First-principles data

When ordered Ga0.5Al0.5P (R3m) is calculated with r2SCAN+D3(BJ), the static k value is 11.4.
When ordered MgS0.5Te0.5 (P3m1) is calculated with PBEsol, the theoretical band gap is 1.47 eV.
When Mg3S2Se (P3m1) is calculated with PBEsol, the lowest zone-centre optic mode frequency (negative when imaginary) is 53.48 cm^-1, the relative permittivity εr (electronic contribution, averaged over directions) is 4.338, the n∞ (orientational average) is 2.083 and the optical birefringence (extraordinary minus ordinary) is -0.005.
We ran rigid-ion Morse (force field) on ordered Sn0.5Si0.5O2 (P321) and found that its volume is 20.2 Å^3/atom.
When Ni2NCl (C2) (on the lattice of Cu2NCl) is calculated with PBEsol, the mean nearest-neighbor separation is 2.000 angstrom and the mean Ni-site bond distance (CN = 2) is 1.830 angstrom.
When Ni8In2Se (P4/mmm) is calculated with LDA, the D_calc is 9.621 g/cm³, the mean nearest-neighbor separation is 2.440 angstrom, the lattice parameter a is 3.659 angstrom, the c-axis lattice parameter is 10.03 angstrom and the mean first-shell distance at the Ni site is 2.564 angstrom.
When CuBaH3 (Pm-3m) is calculated with SevenNet-0 (machine-learned potential), the volume is 12.4 Å^3/atom.
We ran r2SCAN on Au3CuSn4 (C2/m) (+2% biaxial strain in the (001) plane) and found that its volume is 22.3 Å^3/atom.
We ran MACE-MPA-0 (machine-learned potential) on ordered Si0.5Ge0.5 (Iba2) (+3.6% biaxial strain in the (001) plane, other dimensions held) and found that its energy difference ΔE with respect to the unstrained lattice is 24.24 meV per atom and its mean in-plane stress (negative in compression) is 5.014 GPa.
We ran MACE-MPA-0 (machine-learned potential) on ordered Sn0.25Ge0.25Si0.5O2 (Immm) (remark: without LO-TO splitting) and found that its highest Γ-point phonon frequency is 874 cm^-1.
We ran PBE on ordered PbS0.25Se0.5Te0.25 (R3m) (-1% biaxial strain in the (0001) plane) and found that its hole effective mass mh* harmonically averaged over directions is 0.132 mₑ, its energy difference ΔE with respect to the unstrained lattice is 1.354 meV per atom and its mean in-plane stress (negative in compression) is -0.700 GPa.
We ran PBEsol on WTa3Si4 (Pmm2) and found that its density of states N(E) averaged over approximately EF ± 0.2 eV is 0.448 states/eV per atom.
We ran PBE on ordered Mg0.5Cd0.5PbO2 (Pm) (+1.8% shear strain between [001] and [010]) and found that its lowest zone-centre optic mode frequency (negative when imaginary) is 45.76 cm^-1, its relative permittivity εr (electronic contribution, averaged over directions) is 4.759 and its n∞ (orientational average) is 2.182.
We ran PBEsol on Ni6In2BiSb (Pmm2) (-1% biaxial strain in the (100) plane) and found that its volume is 15.4 Å^3/atom.
When ZrFeH2 (Cmcm) is calculated with PBE, the density of states N(E) averaged over approximately EF ± 0.4 eV is 0.455 states/eV per atom and the largest single-site spin moment (m_max) is 1.592 μB.
When ordered Hf0.5Zr0.5Cl4 (P2) (+1.5% biaxial strain in the (001) plane) is calculated with HSE06@PBE, the theoretical band gap is 5.24 eV.
When ordered Sn0.5Si0.25Ge0.25O2 (Immm) (+2% biaxial strain in the (001) plane) is calculated with PBE, the volume is 11.1 Å^3/atom.
We ran PBEsol on GeSi2C3 (P3m1) (on the lattice of PbSi2C3) and found that its theoretical band gap is 1.33 eV.
When SrTiO3 (Pm-3m) is measured, the bulk modulus is 183 GPa (cubic, polycrystal, 293 K, isotropic average from single-crystal data). We ran LDA on tausonite (strontium titanium oxide) and found that its bulk modulus K is 201 GPa.
As measured, unstrained SiO2 (P6222) has a volume of 13.23 Å³/atom (diffraction). We ran Tersoff (force field) on high quartz (silicon dioxide) (+2.4% biaxial strain in the (0001) plane) and found that its volume is 14.5 Å^3/atom.
We ran SevenNet-l3i5 (machine-learned potential) on BaAl2HfO6 (P4/mmm) and found that its volume is 10.6 Å^3/atom.
We ran MS2 on Ga2AlBAs4 (Pm) (+1.5% uniaxial strain along [100]) and found that its hole effective mass mh* harmonically averaged over directions is 0.168 mₑ.
When GeSi5 (P3m1) (-1% uniaxial strain along [0001]) is calculated with GFN1-xTB (tight binding), the CBM effective mass is 0.32 mₑ.
We ran PET-OMat-S (machine-learned potential) on Co2OS (P-6m2) (remark: doubtful: the cell is unstable against strain in DFT) and found that its elastic tensor component C44 is 7.09 GPa and its νH is 0.380.
We ran PBEsol on a sheet of GeSSe (remark: doubtful) and found that its work function φ is 5.90 eV.
When PbSiS2F2 (Pmn2_1) is calculated with rev-vdW-DF2, the CBM effective mass is 1.79 mₑ.
When NbTaCr2N2 (P4mm) is calculated with PET-OMat-S (machine-learned potential), the volume is 11.3 Å^3/atom.
We ran BLYP on HfTi2Mo3N6 (P3m1) (remark: doubtful: it includes the strain energy of another functional's geometry) and found that its formation energy from the elements is -0.84 eV atom⁻¹.
When CdTe (F-43m) is measured, the hole mass is 0.72 mₑ (of the heavy hole). We ran PBE on hexagonal cadmium(II) telluride and found that its hole effective mass mh* harmonically averaged over directions is 0.166 mₑ.
We ran PBEsol on Rb2Sn2O5 (P4/mmm) and found that its D_calc is 5.566 g/cm³, its mean nearest-neighbor separation is 2.215 angstrom, its lattice parameter a is 3.994 angstrom, its c-axis lattice parameter is 9.132 angstrom and its mean Sn-site bond distance (CN = 5) is 2.037 angstrom.
In the lab, unstrained ZnTe (F-43m) shows a volume of 28.22 Å³/atom (diffraction). We ran bond-order (force field) on zinc telluride (+0.5% biaxial strain in the (110) plane) and found that its volume is 27.5 Å^3/atom.
Measurements on unstrained In2Ge2O7 (C2/m) find a band gap of 4.43 eV. When indium digermanate (Fd-3m) (-0.5% biaxial strain in the (110) plane) is calculated with PBEsol0, the theoretical smallest direct gap is 3.797 eV.